ordered Cd0.5Hg0.5S (R3m, no. 160) | r2SCAN | mean atomic volume: 25.7 Å3/atom
Cs2PbCl4Br2 (I4/mmm) | MS-PBEl | mean atomic volume: 39.7 Å3/atom
MoAl4 (I4/m) | r2SCAN | mean atomic volume: 15.1 Å3/atom
K2PbSeTe (P21/m) | PBEsol | mean atomic volume: 40.0 Å3/atom
MgS2 (Pa-3, no. 205), ε_biax = -2% in the (001) plane | PBEsol | mean atomic volume: 18.1 Å3/atom
Cs2Na2Mg4As3P (I4mm, no. 107), under an applied pressure of 2 GPa | PBEsol | mean atomic volume: 25.7 Å3/atom
Mg2CdZn2S5 (R3m, no. 160) | MS0 | mean atomic volume: 22.0 Å3/atom
Sb2Te2S (C2/m, no. 12) | MACE-MPA-0+D3(BJ) (machine-learned potential) | mean atomic volume: 29.2 Å3/atom
Sc3Ru3Ge2Si (P-62m, no. 189) | PBEsol | mean atomic volume: 15.4 Å3/atom
Li2CuAs (F-43m, no. 216) | PBEsol | mean atomic volume: 12.9 Å3/atom
ordered Cd0.5Mg0.5Se (Pmc21, no. 26) | HSE12s | mean atomic volume: 27.6 Å3/atom
Sc2O3 (P63/mmc) | BLYP | mean atomic volume: 12.9 Å3/atom [experimental value: Sc2O3 (Ia-3): volume 11.92 Å³/atom (diffraction)]